vdW-DF2 gives YCo3B2 (space group P6/mmm) a longitudinal speed of sound of 6.81 km/s, a transverse speed of sound of 3.90 km/s and a Debye temperature of 570 K. In experiments on YCo3B2 (P6/mmm), the Debye temperature is 573 K (calorimetric, specific heat).
revPBE gives hcp zinc metal (space group P6$_3$/mmc) a volume of 15.7 Å³/atom. Experimentally, it has a volume of 15.21 Å³/atom (diffraction).
B3LYP predicts that Li$_2$ZrF$_6$ (dilithium hexafluorozirconate) (space group P-31m) has a formation energy of -3.74 eV/atom.
AM05 gives spinel-type potassium mercuricyanide an isotropic shear modulus of 3.80 GPa, an isotropic Young's modulus of 10.4 GPa, an isotropic Poisson's ratio of 0.373, an elastic constant C11 of 19.7 GPa, an elastic constant C12 of 10.7 GPa and an elastic constant C13 of 10.7 GPa.
rVV10 predicts that rock salt calcium monosulfide has a volume of 23.1 Å³/atom. As measured, CaS (Fm-3m) has a volume of 23.03 Å³/atom (diffraction).
revPBE predicts that ThCr2Si2-type Pd$_2$BaAs$_2$ has a lattice constant a of 4.564 Å and a lattice constant c of 10.666 Å. Experimentally, it has a = 4.486, c = 10.315 Å (high-temperature form, ThCr2Si2 type).
PBE predicts that portlandite calcium dihydroxide (remark: the highest of several in any direction) has a LO phonon at Γ of 3713 cm⁻¹.
HSE06 with spin-orbit coupling gives caesium silver bismuth chloride double perovskite (on the r2SCAN+rVV10 structure) a calculated band gap of 2.26 eV. When it is measured, the band gap is 2.77 eV (elpasolite (double perovskite), powder, indirect).
revPBE gives lithium palladium boride (Li$_2$Pd$_3$B) (space group P4$_3$32) a lattice constant a of 6.865 Å. Measurements on Li2Pd3B (P4332) find a = 6.753 Å (filled β-Mn type).
PBEsol gives C14 Os$_2$Y a volume of 17.5 Å³/atom.
PBE gives Li$_2$Mo$_2$O$_{11}$Se$_2$ (space group Pmn2$_1$) a formation energy of -1.61 eV/atom.
BLYP predicts that hexagonal titanium diboride has an isotropic shear modulus of 231 GPa, an isotropic Young's modulus of 522 GPa, an isotropic Poisson's ratio of 0.130, an elastic constant C11 of 604 GPa, an elastic constant C12 of 68.8 GPa and an elastic constant C13 of 94.3 GPa. Experiment gives TiB2 (P6/mmm) a shear modulus of 255 GPa (polycrystal, 293 K, evaluated trend of published measurements), a Young's modulus of 560 GPa (ceramic, >95% dense), a Poisson's ratio of 0.11 (polycrystal), a C11 of 690 GPa (single crystal), a C12 of 48.98 GPa (single crystal, 300 K) and a C13 of 93 GPa (single crystal, dynamic resonance).